Simulation summary

At the r2SCAN level, ZrPdSn (F4̄3m, No. 216) ((111) biaxial strain, ε = -1%) shows a lattice constant a of 6.336 Å, a density ρ of 8.265 g cm⁻³, a ⟨dNN⟩ of 2.736 Å, a distance from zirconium to the closest atom in its first coordination shell of 2.735 Å, a longest Zr–X distance (X = first-shell neighbor) of 2.769 Å and a strain perpendicular to the (111) plane of 0.762 %. In the lab, unstrained ZrPdSn (AgAsMg type, F-43m) shows a density of 8.32 g/cm³ (powder, X-ray density). In the lab, unstrained ZrPdSn (F-43m) shows a = 6.321 Å (diffraction).
According to r2SCAN, PbSnSSe (R3̄m, No. 166) has a lattice constant a of 4.240 Å, a lattice constant c of 41.55 Å, a density ρ of 6.731 g cm⁻³ and a ⟨dNN⟩ of 2.973 Å.
At the r2SCAN level, ZrS₂ (C2/m, No. 12) shows a lattice constant a of 18.90 Å, a b of 3.712 Å, a lattice constant c of 5.946 Å, a density ρ of 3.711 g cm⁻³, a ⟨dNN⟩ of 2.540 Å and a conventional unit cell angle β of 90.74 °. As measured, ZrS2 (phase not stated) has a density of 3.87 g/cm³ (hexagonal).
At the r2SCAN level, KSrSCl (R3m, No. 160) shows a lattice constant a of 4.369 Å, a lattice constant c of 21.79 Å, a density ρ of 2.686 g cm⁻³ and a ⟨dNN⟩ of 3.019 Å.
According to r2SCAN, Pb₄STe₃ (C2/m, No. 12) has a lattice constant a of 14.99 Å, a b of 4.522 Å, a lattice constant c of 7.815 Å, a density ρ of 7.914 g cm⁻³, a ⟨dNN⟩ of 3.124 Å and a conventional unit cell angle β of 99.92 °.
At the r2SCAN level, Ba₂AgAs (R3̄m, No. 166) shows a lattice constant a of 4.818 Å, a lattice constant c of 23.90 Å, a density ρ of 4.744 g cm⁻³ and a ⟨dNN⟩ of 3.346 Å.
According to r2SCAN, Y2LuGaO (P4/mmm) (at 15 GPa) has a lattice constant a of 4.500 Å, a lattice constant c of 4.372 Å, a density ρ of 8.227 g cm⁻³, a ⟨dNN⟩ of 2.402 Å and a mean distance between the gallium site and the 12 closest atoms of 3.152 Å.
According to r2SCAN, InSb (Cmcm, No. 63) has a lattice constant a of 6.076 Å, a b of 6.160 Å, a lattice constant c of 18.42 Å, a density ρ of 6.838 g cm⁻³, a ⟨dNN⟩ of 2.965 Å and a longest Sb–X distance (X = first-shell neighbor) of 4.057 Å. In the lab, InSb (F-43m) shows a density of 5.789 g/cm³ (single crystal, 293 K).
According to r2SCAN, Ti₆HfAl (P6̄m2, No. 187) has a lattice constant a of 5.910 Å, a lattice constant c of 4.684 Å, a density ρ of 5.776 g cm⁻³, a ⟨dNN⟩ of 2.893 Å, a distance from aluminum to the closest atom in its first coordination shell of 2.886 Å and a longest Al–X distance (X = first-shell neighbor) of 2.955 Å.
According to HSE06, chalcopyrite AgGaS₂ has a lattice constant a of 5.770 Å, a lattice constant c of 10.46 Å, a density ρ of 4.609 g cm⁻³, a ⟨dNN⟩ of 2.361 Å and an average nearest-neighbor distance around S (CN = 4) of 2.431 Å. Experimentally, it has a = 5.75 Å (chalcopyrite, 300 K) and a density of 4.7 g/cm³.
At the r2SCAN level, Pb₂AlNbO₆ (Fm3̄m, No. 225) shows a lattice constant a of 7.847 Å, a density ρ of 8.665 g cm⁻³ and a ⟨dNN⟩ of 2.104 Å.
At the r2SCAN+D3(BJ) level, MgTe (R-3m) shows a lattice constant a of 4.617 Å, a lattice constant c of 21.32 Å, a density ρ of 3.845 g cm⁻³, a ⟨dNN⟩ of 2.779 Å, a distance from magnesium to the closest atom in its first coordination shell of 2.779 Å and a longest Mg–X distance (X = first-shell neighbor) of 2.882 Å. Experimentally, MgTe (wurtzite, P63mc) has a density of 3.85 g/cm³.